PET-MAD-S 1.6 (machine-learned potential) run on RbKS (F-43m, no. 216) finished: average volume per atom = 36.4 A^3/atom
GFN1-xTB (tight binding) run on Ga5Al3As8 (P3m1, no. 156) finished: average volume per atom = 23.1 A^3/atom
PET-OMat-S (machine-learned potential) run on ZrVRu2 (P4/mmm, no. 123) finished: average volume per atom = 15.6 A^3/atom
GGA-PBEsol run on SrCaAuAs (F-43m, no. 216) finished: average volume per atom = 24.7 A^3/atom
LDA run on SrCaSi4 (I-4m2, no. 119) finished: average volume per atom = 20.5 A^3/atom
GGA-PBEsol run on MgZnSn2As4 (I-4, no. 82), -1% (100) biaxial strain finished: average volume per atom = 26.0 A^3/atom
r²SCAN run on SrBiBS4 (C2/m), -2.4% biaxial strain in the (100) plane finished: average volume per atom = 23.1 A^3/atom
HSE06 run on Li3CeBi2 (P-3m1) finished: average volume per atom = 23.9 A^3/atom [experiment: volume = 23.63 Å³/atom (200 K, diffraction)]